{"formula": "monoclinic silver fluoride (Ag₂F₅)", "sg": "C2/m", "experimental value": "Ag2F5 (P-1): volume = 13.96 Å³/atom (diffraction)", "xc": "r2SCAN", "mean atomic volume [A^3/atom]": 16.3}
{"formula": "LaMgBeH7", "sg": "P1", "xc": "r2SCAN", "magnetization M [μB per atom]": 0.00}
{"formula": "CuAu(SeO3)2", "sg": "P21/c", "xc": "r2SCAN", "density [g cm⁻³]": 6.40, "energy relative to the most stable decomposition products [meV per atom]": 62, "E_coh [eV/atom]": 3.52}
{"formula": "tetragonal sodium yttrium oxide (NaYO₂)", "sg": "I4₁/amd", "xc": "HSE06", "calculated lowest direct bandgap [eV]": 5.96}
{"formula": "monoclinic Rh₂NaAsO₆", "sg": "C2/m", "case": "temperature: 800", "xc": "PET-MAD", "mean CLTE, 300 K to 800 K (MD, universal potential) [ppm/K]": 18.9, "thermal expansion anisotropy (max − min over the cell axes) from 300 K to 800 K in MD with a universal interatomic potential [ppm/K]": 30.7}
{"formula": "Li2NiAlO4", "sg": "Imma", "xc": "r2SCAN", "mean atomic volume [A^3/atom]": 8.0}
{"formula": "mcconnellite (CrCuO₂)", "experimental value": "ordered moment = 2.8 μB (single crystal, for Cr, 5 K, neutron diffraction)", "xc": "PBE", "largest local moment [Bohr magnetons]": 2.33, "net magnetization [T]": 0.00, "energy advantage of parallel spin alignment over the best alternative arrangement [meV per magnetic atom]": -40}
{"formula": "RbPrO2", "sg": "Cmcm", "xc": "r2SCAN", "enthalpy of formation [eV/atom]": -2.59}